DFT results

1. MoO12W3 (space group No. 107), external pressure of 6 GPa: hybrid DFT (HSE06) theoretical smallest direct gap 1.512 eV
2. MgCd3Hg2Te6 (space group C2): GLLB-SC theoretical smallest direct gap 1.081 eV
3. MgTe4Zn3 (space group No. 215): hybrid DFT (HSE06) theoretical smallest direct gap 2.299 eV [lab value: MgTe4Zn3 (alloy, F-43m): band gap = 2.4 eV (UV-vis-NIR transmittance)]
4. Sn3Zn2CdSe3Te3 (space group P31m): DFT (PBEsol) theoretical smallest direct gap 1.025 eV
5. Ba3O9Ti2Zr (space group No. 38), external pressure of 6 GPa: DD-RSH-CAM theoretical smallest direct gap 4.688 eV
6. BrC3ClTe3 (space group No. 14), external pressure of 4 GPa: DFT-LDA theoretical smallest direct gap 1.154 eV
7. AlH12NSi3 (space group No. 160): GW (G0W0@HSE06) theoretical smallest direct gap 7.537 eV
8. Ge6Si3C (space group I-4m2): hybrid DFT (HSE06) theoretical smallest direct gap 0.467 eV
9. Ti4Co3IrP4 (space group P-43m), on the lattice of Ti4Co3IrAs4: GW (G0W0@HSE06) theoretical smallest direct gap 1.912 eV, median energy of the optical transitions 4.293 eV
10. aluminum tetraoxycarbide (space group No. 36), +2% isotropic strain within the (001) plane: GW (G0W0@PBEsol) theoretical smallest direct gap 5.656 eV
11. C10H9ClN2O (space group No. 2): HSE06+D3 theoretical smallest direct gap 4.148 eV
12. zinc aluminum selenide (space group No. 166), +2% isotropic strain within the (0001) plane: r2SCAN+D3(BJ) theoretical smallest direct gap 1.625 eV [lab value: unstrained ZnAl2Se4 (I-4): band gap = 3.52 eV (13 K, optical energy gap)]
13. C4S6 (space group No. 14), external pressure of 3 GPa: r2SCAN+D4 theoretical smallest direct gap 1.423 eV
14. Sr2Nb2O7 (space group Cmc21): hybrid DFT (HSE06) theoretical smallest direct gap 4.356 eV [lab value: band gap = 4.0 eV (layered perovskite)]
15. AlLiSe4Sn (space group No. 82): r2SCAN0 theoretical smallest direct gap 3.608 eV, median energy of the optical transitions 7.347 eV
16. C8H24In2N2 (space group No. 14): HSE06+D3 theoretical smallest direct gap 5.671 eV
17. CuCdAlSe3 (space group Cm), on the lattice of CuCdAlS3: GW (G0W0@HSE06) theoretical smallest direct gap 2.012 eV
18. Be4Se5TeZn2 (space group No. 156), +0.5% isotropic strain within the (0001) plane: hybrid DFT (HSE06) theoretical smallest direct gap 2.877 eV, energy relative to the unstrained cell 0.372 meV/atom, mean in-plane stress, positive in tension 0.749 GPa
19. BaSi7P10 (space group P1), -1.6% biaxial strain in the (001) plane: PBE0 theoretical smallest direct gap 2.125 eV
20. SnSeO (space group P31), +0.5% biaxial strain in the (0001) plane: hybrid DFT (HSE06) theoretical smallest direct gap 2.347 eV
21. LiLuS2 (space group No. 166): DD-r2SCANH theoretical smallest direct gap 4.794 eV
22. β-lead(II) oxide (space group No. 57), external pressure of 3 GPa: hybrid DFT (HSE06) theoretical smallest direct gap 2.949 eV [lab value: PbO (P4/nmm) at ambient pressure: smallest direct gap = 2.84 eV (300 K, optical absorption)]
23. GeLuNO2 (space group No. 74): TM theoretical smallest direct gap 1.713 eV
24. AgAuBa4O6 (space group No. 63), external pressure of 20 GPa: B3LYP theoretical smallest direct gap 3.233 eV
25. kyanite (Al2O5Si): DFT-LDA theoretical smallest direct gap 5.829 eV [lab value: band gap = 9.4 eV (kyanite, 300 K, normal-incidence specular reflectance)]
26. Br6Tl2W (space group No. 225), -1% isotropic strain within the (111) plane: hybrid DFT (HSE06) (remark: doubtful: the cell isn't fully relaxed) theoretical smallest direct gap 0.741 eV, energy relative to the unstrained cell -21.75 meV/atom, mean in-plane stress, positive in tension -1.127 GPa
27. ScBi3Al2O9 (space group C2/m): HISS theoretical smallest direct gap 3.261 eV
28. C8H26Al2N4 (space group No. 2), external pressure of 4.5 GPa: HSE06+D3(BJ) theoretical smallest direct gap 5.287 eV, hole mass (harmonic mean over directions) 2.767 m_e
29. AsB4P3 (space group No. 156): r2SCANh theoretical smallest direct gap 3.268 eV
30. BaSrCa2Zn2N4 (space group Amm2): DFT-LDA theoretical smallest direct gap 0.443 eV
31. HfO8Zr3 (space group No. 1): r2SCAN+rVV10 theoretical smallest direct gap 4.582 eV
32. CuAu-ordered copper aluminum disulfide: GW (G0W0@HSE06) theoretical smallest direct gap 2.852 eV [lab value: CuAlS2 (I-42d): band gap = 3.49 eV (300 K, optical)]